Computed values

C [Fd-3m], -1.2% uniaxial strain along [111] by GFN1-xTB (tight binding) -> volume 5.5 Å3/atom; vs experiment: unstrained C (Fd-3m): volume 5.67 Å³/atom (323 K, diffraction)
ScTiSi [P4/nmm] by WC -> volume 17.7 Å3/atom
HfTiAsP [P-6m2] by r2SCAN -> volume 17.5 Å3/atom
GeBi₂SeTe₃ [R3m], +2.4% (11-20) biaxial strain by GFN1-xTB (tight binding) -> volume 28.0 Å3/atom